Mg2STe (space group #8), bismuth dopant on a tellurium site (Bi_Te) (site 1 of 2), 12.5% Bi doping | GGA-PBE | computed widest gap near the Fermi level 0.810 eV | computed gap between filled and empty levels 0.000 eV
O3-type sodium chromium disulfide (space group #166) | HSE | computed widest gap near the Fermi level 2.275 eV | computed gap between filled and empty levels 2.275 eV | largest spin moment on one atom 3.136 μB [measured: ordered moment 3 μB (O3-type layered, rhombohedral, for Cr, quoted experimental value)]
Ge3SiO8 (space group #10), aluminum dopant on a germanium site (Al_Ge) (site 2 of 2), 16.7% Al doping | rev-vdW-DF2 | computed widest gap near the Fermi level 2.218 eV | computed gap between filled and empty levels 0.000 eV
Li5NCl2 (space group #166), carbon dopant on a nitrogen site (C_N), site fraction 1/4 | GGA-PBEsol | computed widest gap near the Fermi level 1.115 eV | computed gap between filled and empty levels 0.000 eV
2H-silicon carbide, neutral carbon-on-silicon antisite (C_Si), (0001)-oriented, in-plane biaxial strain of -0.75%, supercell size 36 atoms | HSE06@PBE | computed widest gap near the Fermi level 3.087 eV | computed gap between filled and empty levels 3.087 eV [measured: undoped SiC (2H, P63mc): band gap 3.3 eV]
In3Ga5N8 (space group #156) | PBE0@PBE | computed widest gap near the Fermi level 1.912 eV | computed gap between filled and empty levels 1.912 eV
TiO2 (space group P6422), neutral Ti vacancy, 27-atom cell | GGA-PBEsol | computed widest gap near the Fermi level 2.171 eV | computed gap between filled and empty levels 0.344 eV [measured: undoped TiO2 (phase not stated): band gap 3.0 eV (298 K)]
ZnAl2Se2Te2 (space group #5) | PBE0 | computed widest gap near the Fermi level 2.981 eV | computed gap between filled and empty levels 2.981 eV
YGaAl2N4 (space group P-42m) | PBE0@PBE | computed widest gap near the Fermi level 3.700 eV | computed gap between filled and empty levels 3.700 eV
SnGeO4 (space group #13), nitrogen dopant on an oxygen site (N_O) (next to 1 Ge and 2 Sn), site fraction 1/16 | HSE | computed widest gap near the Fermi level 3.265 eV | computed gap between filled and empty levels 3.265 eV | net spin moment of the cell 1 μB | largest spin moment on one atom 0.666 μB
SnGeO2 (space group #129), neutral tin-on-germanium antisite (Sn_Ge), 32-site supercell | HSEsol | computed widest gap near the Fermi level 0.959 eV | computed gap between filled and empty levels 0.959 eV
Ge3Si3N8 (space group #166) | DFT-LDA | computed widest gap near the Fermi level 1.385 eV | computed gap between filled and empty levels 1.385 eV
MgSn2O4 (space group #74), neutral missing oxygen atom (v_O) (3-fold site), 28-site supercell | HSE06@PBE | computed widest gap near the Fermi level 1.260 eV | computed gap between filled and empty levels 1.260 eV
Si (silicon), antimony substitutional (Sb_Si), site fraction 1/54 | RPBE | computed widest gap near the Fermi level 0.689 eV | computed gap between filled and empty levels 0.000 eV [measured: undoped Si (adamantine, Fd-3m): band gap 1.12 eV (300 K)]
WSSe (space group #187), arsenic dopant on a sulfur site (As_S), site fraction 1/8 | GGA-PBEsol | computed widest gap near the Fermi level 0.645 eV | computed gap between filled and empty levels 0.000 eV [measured: WSSe (P3m1): optical gap 1.84 eV (film, 1 layer, photoluminescence band centre)]
Hf2GeSiO8 (space group #82), tantalum dopant on a hafnium site (Ta_Hf) (site 2 of 2), site fraction 1/4 | GGA-PBE | computed widest gap near the Fermi level 3.254 eV | computed gap between filled and empty levels 0.628 eV
MgCd2ZnS4 (space group #156), neutral missing sulfur atom (v_S) (next to 1 Cd and 3 Zn), 32-site supercell | HSE06@PBE | computed widest gap near the Fermi level 2.130 eV | computed gap between filled and empty levels 2.130 eV
WMoS2Se2 (space group #6), phosphorus dopant on a sulfur site (P_S) (site 2 of 4), 25% P doping | rev-vdW-DF2 | computed widest gap near the Fermi level 0.283 eV | computed gap between filled and empty levels 0.000 eV [measured: WMoS2Se2 (alloy, P63/mmc): optical gap 1.74 eV (nanostructure, UV-Vis absorbance)]
HgZn4S3Se2 (space group #8) | PBE0 | computed widest gap near the Fermi level 1.952 eV | computed gap between filled and empty levels 1.952 eV
Zr3Sn3N8 (space group #166), oxygen dopant on a nitrogen site (O_N) (next to 3 Sn and 1 Zr), site fraction 1/16 | WC | computed widest gap near the Fermi level 1.347 eV | computed gap between filled and empty levels 0.000 eV
CsY2CAs (space group #99), calcium dopant on an yttrium site (Ca_Y), (001) biaxial strain ε_∥ = +1% (ordered-cell indexing), 12.5% Ca | PBE0 | computed widest gap near the Fermi level 1.192 eV | computed gap between filled and empty levels 0.000 eV
Ag2GaAlSe4 (space group I-4), Hg substituting for Ga, 1 in 4 | DFT-LDA | computed widest gap near the Fermi level 0.402 eV | computed gap between filled and empty levels 0.000 eV
Zn4TeSe3 (space group #215), sulfur dopant on a tellurium site (S_Te), site fraction 1/4 | r²SCAN | computed widest gap near the Fermi level 1.703 eV | computed gap between filled and empty levels 1.703 eV
ilmenite-type lithium metaarsenate | HSE06@PBE | computed widest gap near the Fermi level 5.737 eV | computed gap between filled and empty levels 5.737 eV